First-principles data

We ran PET-OMat-S (machine-learned potential) on tetragonal PtNi₂Ga in P4/mmm and found that its average volume per atom is 13 Å^3/atom.
When orthorhombic ordered Hf₀.₅Zr₀.₅TaN in Imma is calculated with DFT (PBEsol), the average volume per atom is 14 Å^3/atom.
When chalcopyrite AgAlS2 in I-42d (-1% uniaxial strain along [001]) is calculated with r2SCAN meta-GGA, the average volume per atom is 21 Å^3/atom. In experiments on unstrained AgAlS2 (I-42d), the volume is 20.80 Å³/atom (diffraction).
When orthorhombic ordered In₀.₇₅Al₀.₂₅As₀.₇₅Sb₀.₂₅ in Pmm2 is calculated with DFT-LDA, the average volume per atom is 28 Å^3/atom.
We ran r2SCAN meta-GGA on orthorhombic ordered Mg₀.₅Cd₀.₅Te in Pmc2₁ and found that its average volume per atom is 35 Å^3/atom.
When monoclinic ZrS₂Br₂ in C2/m (-1% biaxial strain in the (001) plane) is calculated with BEEF-vdW, the average volume per atom is 29 Å^3/atom.
We ran HSE06 hybrid DFT on tetragonal tantalum monophosphide (TaP) in I4₁md and found that its average volume per atom is 16 Å^3/atom.
We ran DFT (PBEsol) on Pd5Zn in P-62m and found that its average volume per atom is 14 Å^3/atom.
When rhombohedral Ta₂GaC in R3m is calculated with r2SCAN meta-GGA, the average volume per atom is 14 Å^3/atom.
We ran HSE06 hybrid DFT on rhombohedral ordered Rb₀.₈K₀.₂H in R3̄m and found that its average volume per atom is 26 Å^3/atom.
When tetragonal ordered Al₃Mo₀.₅W₀.₅Co₂ in I4/mmm is calculated with PET-OMat-S (machine-learned potential), the average volume per atom is 13 Å^3/atom.
We ran r²SCAN+rVV10 on rhombohedral CaMnF₆ in R3̄ (+1% biaxial strain in the (0001) plane) (remark: doubtful: it relaxed to a cell whose proportions differ from the given one's by over 8%) and found that its average volume per atom is 13 Å^3/atom.
We ran r2SCAN meta-GGA on orthorhombic Ga₃P₂As in C222 and found that its average volume per atom is 21 Å^3/atom.
When cubic perovskite strontium metasilicate is calculated with MACE-MPA-0 (machine-learned potential), the average volume per atom is 10 Å^3/atom. In the lab, SrSiO3 (C2/c) shows a volume of 14.87 Å³/atom (293 K, diffraction).
We ran DFT-LDA on hexagonal ZrNi₂Cu₃ in P6/mmm and found that its average volume per atom is 12 Å^3/atom.
When monoclinic cobalt metaborate (CoB₂O₄) in C2/c is calculated with PET-OMat-S (machine-learned potential) (remark: not the ground state), the average volume per atom is 8 Å^3/atom.
We ran r2SCAN meta-GGA on rhombohedral La₆MoO₁₂ in R3̄ (+0.75% biaxial strain in the (10-10) plane) and found that its average volume per atom is 16 Å^3/atom.
When MgAs2O6 in P-31m is calculated with DFT-LDA, the average volume per atom is 10 Å^3/atom.
We ran r²SCAN+D3(BJ)-ATM on monoclinic ordered YInSe₂.₅S₀.₅ in Cm (-4.5% uniaxial strain along [001]) and found that its average volume per atom is 28 Å^3/atom.
We ran WC on tetragonal LaAu₂Zn₂ in I4/mmm (+1.5% uniaxial strain along [001]) and found that its average volume per atom is 20 Å^3/atom.
When Li3NbS3Te in R3m (+1% biaxial strain in the (0001) plane) is calculated with PET-OMat-S (machine-learned potential), the average volume per atom is 30 Å^3/atom.
When rhombohedral barium metatitanate is calculated with rigid-ion Morse (force field) (remark: doubtful), the average volume per atom is 13 Å^3/atom. When it is measured, the volume is 12.85 Å³/atom (diffraction).
When TaNbCo6 in Fm-3m (+3% biaxial strain in the (110) plane) is calculated with PET-OMat-S (machine-learned potential), the average volume per atom is 13 Å^3/atom.
When tetragonal Y₂Sc₂Sn₂N in I4/mmm is calculated with DFT-LDA, the average volume per atom is 21 Å^3/atom.